First-principles data

Crystal, Space group, Case, measured, Theory, Remark, Result
HfTi2GeO8, Cmmm, on the lattice of HfSn2GeO8, -, WC, -, calculated E_gap 1.55 eV
BiGaS₃, P2₁/m, -, -, PBEsol, -, calculated E_g (direct) 1.531 eV
TiRhPt, Imm2, -, -, HSE06, -, calculated E_gap 0.00 eV
Hf₂RuPd, Fm-3m, -, -, PET-OMat-S (machine-learned potential), without LO-TO splitting, highest phonon wavenumber at q = 0 (without LO–TO splitting) 143 1/cm
BaNiO₃, P6₃mc, +1% (0001) biaxial strain, unstrained BaNiO3 (P63mc): volume 13.20 Å³/atom (diffraction), PET-OMat-S (machine-learned potential), -, mean atomic volume 13.9 Å^3/atom
NiAuSn, I4/mmm, -0.75% uniaxial strain along [100], -, PBEsol, without LO-TO splitting, highest phonon wavenumber at q = 0 (without LO–TO splitting) 205 1/cm
Ba₂Au₄ZnGaIn₂, C222, +1% (001) biaxial strain, -, HSE12s, -, mean atomic volume 25.2 Å^3/atom
NiAu4Ag, P4/mmm, -, -, PBEsol, -, bulk modulus B_0 169 GPa